Q: What does r2SCAN give for rhombohedral As5Ga3In5Sb3 [R3m] ((0001) biaxial strain, ε = +2.4%)?
A: The V/N is 29.9 Å3/atom.

Q: What does PBEsol give for tetragonal Ti4CoAu intermetallic [P4/mmm]?
A: The V/N is 15.1 Å3/atom.

Q: What does r2SCAN give for C4Si [R3m] (-1.2% uniaxial strain along [0001])?
A: The V/N is 7.5 Å3/atom.

Task: estimate the r²SCAN+rVV10 result for triclinic Br6PdS2 [P-1] (under 2 GPa).
Answer: V/N 25.7 Å3/atom

Task: estimate the PBEsol result for rhombohedral barium palladium oxide BaPd4O8 [R-3m].
Answer: V/N 15.7 Å3/atom

Q: What does r2SCAN give for cubic NbMo15 intermetallic [Pm-3m]?
A: The V/N is 15.7 Å3/atom.

Experiment gives C16H12N2O8PtS4 (P-1) at ambient pressure a volume of 11.49 Å³/atom (173 K, diffraction).
Task: estimate the rVV10 result for triclinic C16H12N2O8PtS4 [P-1] (under 4 GPa) (remark: doubtful: the cell isn't fully relaxed).
Answer: V/N 9.8 Å3/atom

Task: estimate the PBEsol result for rhombohedral potassium neodymium selenide KNdSe2 [R-3m].
Answer: V/N 29.9 Å3/atom

Task: estimate the r2SCAN result for rhombohedral CaO8S2Sr [R-3] (uniaxial strain ε = -0.8% along [0001]).
Answer: V/N 12.8 Å3/atom

As measured, NbIrGe (Pnma) has a volume of 15.52 Å³/atom (diffraction).
Task: estimate the GAM result for tetragonal niobium iridium germanide NbIrGe [P-42m].
Answer: V/N 18.6 Å3/atom

Experiment gives unstrained ZrO2 (Pca21) a volume of 11.28 Å³/atom (diffraction).
Task: estimate the PET-MAD-S 1.6 (machine-learned potential) result for ZrO2 [Pca21] (+3% biaxial strain in the (010) plane).
Answer: V/N 11.8 Å3/atom

Task: estimate the HSE06 result for orthorhombic AsGa4PSb2 [Amm2] (under 0.5 GPa).
Answer: V/N 24.9 Å3/atom

Task: estimate the r²SCAN+rVV10 result for Sn2Ge2SeTe3 [Pm] (+0.8% uniaxial strain along [010]).
Answer: V/N 29.2 Å3/atom

Task: estimate the r2SCAN result for tetragonal Pd8SSe [P-4] (uniaxial strain ε = -0.8% along [100]).
Answer: V/N 15.4 Å3/atom

Experiment gives CdTe (F-43m) a volume of 34.01 Å³/atom (diffraction).
Task: estimate the r2SCAN result for wurtzite CdTe [P63mc].
Answer: V/N 35.4 Å3/atom

Q: What does PET-OMat-S (machine-learned potential) give for monoclinic ruthenium iron phosphide RuFeP2 [P21/m] ((001) biaxial strain, ε = +0.5%)?
A: The V/N is 12.6 Å3/atom.

Task: estimate the HSE12s result for tetragonal copper tungsten silicide Cu5WSi4 [P4/mmm].
Answer: V/N 13.3 Å3/atom

Q: What does HSE12s give for monoclinic strontium calcium germanide Sr3Ca3Ge10 [C2]?
A: The V/N is 24.5 Å3/atom.

Q: What does MACE-MPA-0 (machine-learned potential) give for tetragonal bismuth lead tantalum oxide BiPb2TaO6 [I4/m]?
A: The V/N is 15.4 Å3/atom.

Task: estimate the r²SCAN+SOC result for trigonal SrMgHg2In2 intermetallic [P-3m1].
Answer: V/N 25.9 Å3/atom

Task: estimate the PET-OMAD-S (machine-learned potential) result for chalcopyrite CdSiAs2 [I-42d].
Answer: V/N 23.7 Å3/atom

Task: estimate the PBEsol result for tetragonal N2NiOSr3 [P4/mmm] (remark: not the ground state).
Answer: V/N 17.5 Å3/atom

Task: estimate the PBEsol result for orthorhombic iridium cobalt ruthenium silicide IrCo2RuSi4 [Pmmm] (under 10 GPa).
Answer: V/N 11.3 Å3/atom

Task: estimate the r2SCAN result for rhombohedral AlBP2 [R3m].
Answer: V/N 15.9 Å3/atom